First-principles data

* TiNbNi₂Zn₂ [P3̄m1], -1.5% equibiaxial strain in (0001): r2SCAN meta-GGA lattice constant a 4.190 Å, lattice constant c 5.183 Å, density 8.196 g/cm³, mean distance to the nearest neighbour 2.477 Å, shortest distance from Zn to its first shell of neighbours 2.420 Å, longest distance from Zn to its first shell of neighbours 2.766 Å
* η2-AlCu [C2/m]: r2SCAN meta-GGA lattice constant a 11.97 Å, lattice constant b 4.068 Å, lattice constant c 6.825 Å, density 5.498 g/cm³, mean distance to the nearest neighbour 2.447 Å, β of the conventional cell 124.7 ° [lab value: density 5.31 g/cm³ (η)]
* MnIr₈ [I4/mmm]: r2SCAN meta-GGA lattice constant a 8.134 Å, lattice constant c 3.831 Å, density 20.87 g/cm³, mean distance to the nearest neighbour 2.701 Å
* HfVPt₂Se₈ [P2/m], collinear AFM, moments changing sign from one (001) plane to the next: r²SCAN+D3(BJ) lattice constant a 6.219 Å, lattice constant b 3.679 Å, lattice constant c 11.63 Å, density 7.808 g/cm³, mean distance to the nearest neighbour 2.538 Å
* TeI₄ [I4₁/amd]: HSE06+D3 lattice constant a 17.35 Å, lattice constant c 11.91 Å, density 4.705 g/cm³, mean distance to the nearest neighbour 2.847 Å, shortest distance from Te to its first shell of neighbours 2.749 Å, longest distance from Te to its first shell of neighbours 2.758 Å [lab value: TeI4 (phase not stated): density 5.05 g/cm³ (288 K)]
* Hg₃HfSe₂Br₆ [P2₁/c]: HSE06 hybrid DFT lattice constant a 7.167 Å, lattice constant b 7.813 Å, lattice constant c 13.72 Å, density 6.128 g/cm³, mean distance to the nearest neighbour 2.572 Å, β of the conventional cell 90.55 °
* ordered Ta₀.₂₅Nb₀.₇₅S₂ [Imm2]: r²SCAN+D3(BJ) lattice constant a 3.326 Å, lattice constant b 23.95 Å, lattice constant c 5.770 Å, density 5.175 g/cm³, mean distance to the nearest neighbour 2.463 Å, shortest distance from S to its first shell of neighbours 2.445 Å
* HfZrTa₂NbC₅ [Imm2], +3% equibiaxial strain in (001): r2SCAN meta-GGA lattice constant a 3.311 Å, lattice constant b 4.679 Å, lattice constant c 15.84 Å, density 10.62 g/cm³, mean distance to the nearest neighbour 2.274 Å, shortest distance from Ta to its first shell of neighbours 2.253 Å
* Ca₄Bi₂O [I4/mmm]: r2SCAN meta-GGA lattice constant a 4.743 Å, lattice constant c 16.52 Å, density 5.309 g/cm³, mean distance to the nearest neighbour 2.714 Å [lab value: a = 4.719 Å]
* WSSe [P6̄m2], -0.5% equibiaxial strain in (0001): r²SCAN+D3(BJ) lattice constant a 3.215 Å, lattice constant c 12.77 Å, density 8.568 g/cm³, mean distance to the nearest neighbour 2.465 Å, shortest distance from W to its first shell of neighbours 2.416 Å, longest distance from W to its first shell of neighbours 2.515 Å
* Y6Cu6InGe2 [C2/m], at 10 GPa: r2SCAN meta-GGA lattice constant a 7.958 Å, lattice constant b 13.05 Å, lattice constant c 5.320 Å, density 7.139 g/cm³, mean distance to the nearest neighbour 2.611 Å, shortest distance from Ge to its first shell of neighbours 2.594 Å
* MnBAsO [Pmc2₁], external pressure of 3 GPa: DFT (PBEsol) lattice constant a 2.914 Å, lattice constant b 8.044 Å, lattice constant c 4.312 Å, density 5.148 g/cm³, mean distance to the nearest neighbour 1.839 Å, shortest distance from B to its first shell of neighbours 1.375 Å
* Ge₆Se₅Te [C2/m], -2% equibiaxial strain in (010): r2SCAN meta-GGA lattice constant a 13.03 Å, lattice constant b 4.063 Å, lattice constant c 11.32 Å, density 5.845 g/cm³, mean distance to the nearest neighbour 2.674 Å, shortest distance from Ge to its first shell of neighbours 2.603 Å
* FeAl [Pm-3m]: DFT (PBEsol) lattice constant a 2.845 Å, density 5.971 g/cm³, mean distance to the nearest neighbour 2.464 Å, shortest distance from Al to its first shell of neighbours 2.464 Å, longest distance from Al to its first shell of neighbours 2.464 Å [lab value: a = 2.91 Å (B2), density 5.6 g/cm³]
* Pd3Ga7 [Im-3m]: r2SCAN meta-GGA lattice constant a 8.782 Å, density 7.916 g/cm³, mean distance to the nearest neighbour 2.580 Å [lab value: a = 8.772 Å]
* CaCoNi2Ga4 [R-3m]: r2SCAN meta-GGA lattice constant a 4.002 Å, lattice constant c 26.99 Å, density 6.591 g/cm³, mean distance to the nearest neighbour 2.520 Å, shortest distance from Co to its first shell of neighbours 2.475 Å, longest distance from Co to its first shell of neighbours 2.479 Å